Simulation summary

* NaAgSe in P63/mmc: GGA-PBEsol elastic tensor component C44 11.45 GPa, Poisson's ratio from the Hill-averaged bulk and shear moduli 0.331, longitudinal wave speed c_L in a polycrystal 3.214 km/s, polycrystalline shear wave velocity 1.615 km/s, Debye characteristic temperature from elastic data 192.6 K
* rutile-type RuO2: MVS average DOS within approximately ±0.2 eV of the Fermi level 0.552 states/eV per atom
* Pb3Zn3Se5Te in P3m1: r2SCAN-L effective mass of electrons 0.87 mₑ
* Zr2CSi in P63/mmc: PET-OMAD-S (machine-learned potential) atomic volume 15.8 Å³/atom
* ScCoAgZn in Imm2: HSE calculated energy band gap 0.00 eV
* LaSeCl in Pnma: r²SCAN crystal density 5.507 g/cm³, nearest-neighbor distance averaged over all atoms 2.990 Å, unit-cell edge length a 7.645 Å, lattice parameter b 4.370 Å, c 9.145 Å, average nearest-neighbor distance at the 13-coordinate Se site 3.467 Å [lab value: a = 7.606, b = 4.335, c = 9.101 Å (on the paper's own axes)]
* Ba2InO3Br in P4/nmm, +2% biaxial strain in the (001) plane, other dimensions held: GW (G0W0 from HSE06) calculated min. direct gap 4.105 eV
* HfWMo2Te8 in C2: r2SCAN+rVV10 average DOS within approximately ±0.4 eV of the Fermi level 0.523 states/eV per atom, maximum zone-centre vibrational frequency of the computational cell 257.2 cm^-1
* Cs2PbClI3Br2 in Fmm2: LDA maximum zone-centre vibrational frequency of the computational cell 226.4 cm^-1
* Ag2O3 in Fdd2, +3% uniaxial strain along [001]: HSE distance from Ag to its farthest first-shell neighbor 2.045 Å, mean lateral strain ε_lat -0.764 %
* PtS in P42/m, -3% uniaxial strain along [110]: GGA-PBEsol energy relative to the unstrained structure 6.808 meV per atom, σ (uniaxial, tension positive) -4.240 GPa
* YGe3 in Cmcm, -2% uniaxial strain along [010]: GGA-PBEsol wavenumber of the lowest-lying optical phonon at the Brillouin zone centre (negative if imaginary) 57.99 cm^-1
* TiAgCo4 in F-43m: GGA-PBEsol (remark: doubtful) formation enthalpy -0.07 eV/atom
* ZrScRu2Co4C2 in I4/mmm: LDA magnetic moment 0.09 μB/atom
* LiPtF6 in R-3: HSE12 calculated energy band gap 0.00 eV
* Rb3AuCl2 in Immm: SG4 formation enthalpy -1.23 eV/atom
* BeHgMgTe3 in Imm2: HSE atomic volume 30.1 Å³/atom
* ZnV2O6 in Amm2, +2% biaxial strain in the (001) plane, other dimensions held: GGA-PBEsol average high-frequency dielectric constant 4.048, orientationally averaged refractive index in the long-wavelength limit 2.012
* ordered TiSSe0.5Te0.5 in P3m1: BEEF-vdW wavenumber of the lowest-lying optical phonon at the Brillouin zone centre (negative if imaginary) 24.35 cm^-1
* In2SnS in R-3m: HSE03 wavenumber of the lowest-lying optical phonon at the Brillouin zone centre (negative if imaginary) 67.59 cm^-1
* rock-salt InAs in Fm-3m, -1% biaxial strain in the (001) plane: HSE average DOS within approximately ±0.2 eV of the Fermi level 0.478 states/eV per atom, mean Fermi speed 8.895 10⁵ m/s, energy relative to the unstrained structure 2.376 meV per atom, average in-plane stress (tensile positive) -1.683 GPa
* CaCdCu4O6 in Pmm2, +3% biaxial strain in the (100) plane: r2SCAN+SOC calculated energy band gap 0.00 eV
* Cr3Si in Pm-3n, -1.2% biaxial strain in the (001) plane: PET-OMat-S (machine-learned potential) energy relative to the unstrained structure 5.315 meV per atom, average in-plane stress (tensile positive) -6.383 GPa
* Mn in R-3m: r²SCAN calculated energy band gap 0.00 eV [lab value: Mn (phase not stated): band gap = 0 eV (a metal, no gap)]
* Ag2CdGeS2Se2 in Fmm2: BEEF-vdW formation enthalpy -0.34 eV/atom
* VS2 in R-3m, -1.6% biaxial strain in the (0001) plane: LDA calculated energy band gap 0.00 eV
* Mg2NiCu3 in R-3m: optB88-vdW (remark: without LO-TO splitting) highest-frequency Γ mode without LO–TO splitting 325 cm^-1
* ordered SbTeSe0.25S0.75 in P1: HSE (remark: doubtful: this method may have relaxed the cell to another structure than the given one) effective mass of electrons 0.36 mₑ
* AlSbAs2 in Cm: r²SCAN formation enthalpy -0.11 eV/atom
* Ga3P2As in Imm2, on the lattice of Al3P2As: HSE calculated energy band gap 2.17 eV
* Sr2GeN2F2 in P-3m1: r²SCAN formation enthalpy -1.96 eV/atom
* Ta2CoAl3 in R-3m: r²SCAN unit-cell edge length a 5.061 Å, c 11.79 Å, crystal density 9.561 g/cm³, nearest-neighbor distance averaged over all atoms 2.592 Å, min. Co–1NN distance 2.448 Å, distance from Co to its farthest first-shell neighbor 2.448 Å